Calculated properties

Q: What does PBEsol give for monoclinic WNb in P21/m?
A: The volume is 16.4 Å³ per atom.

As measured, Ge (Fd-3m) has a volume of 22.64 Å³/atom (298 K, diffraction).
Task: estimate the GFN1-xTB (tight binding) result for hexagonal-diamond Ge in P63/mmc.
Answer: volume 24.3 Å³ per atom

Task: estimate the PBEsol result for trigonal CsIrSe2 in P-3m1.
Answer: volume 25.1 Å³ per atom

Measurements on HgTe (F-43m) find a volume of 33.50 Å³/atom (diffraction).
Task: estimate the Stillinger-Weber (force field) result for cubic HgTe in F-43m.
Answer: volume 33.7 Å³ per atom